Formula; Space group; System; Functional; Volume [Å³ per atom]; observed
rhombohedral Ge4SF6; R3; pressurized to 4.5 GPa; HSE06+D3(BJ); 15.2; -
cubic ZnTe; -; pressurized to 6 GPa; PBEsol; 25.4; ZnTe (F-43m) at ambient pressure: volume = 28.22 Å³/atom (diffraction)